Simulation summary

CsTaSe3 (space group P63mc) by PBE → ΔH<sub>f</sub> -1.00 eV atom⁻¹
Mn<sub>2</sub>FeSb (space group No. 63) by r2SCAN → ΔH<sub>f</sub> 0.00 eV atom⁻¹
K<sub>2</sub>AuRhCl<sub>6</sub> (space group No. 225) by r2SCAN+rVV10 → ΔH<sub>f</sub> -1.29 eV atom⁻¹
Nb<sub>2</sub>CBi<sub>2</sub> (space group No. 166) by r2SCAN+rVV10 → ΔH<sub>f</sub> -0.34 eV atom⁻¹
Sc<sub>2</sub>Co (space group No. 140), non-spin-polarized by r2SCAN → ΔH<sub>f</sub> -0.12 eV atom⁻¹ [lab value: Sc2Co (I4/mcm): formation enthalpy = -80.2 kJ/mol (give or take 0.02, by direct synthesis calorimetry)]
AgIn (space group Pmma) by r2SCAN → ΔH<sub>f</sub> 0.00 eV atom⁻¹
PbVO<sub>2</sub>F<sub>3</sub> (space group No. 9) by PBE → ΔH<sub>f</sub> -2.39 eV atom⁻¹
LiAgI<sub>2</sub> (space group No. 129) by r2SCAN → ΔH<sub>f</sub> -0.81 eV atom⁻¹